Benchmark for KZnBP2O8 (C2/c)

Volume. Calculations give 13.03 Å³/atom with r2SCAN. In the lab it is 13.04 Å³/atom (diffraction).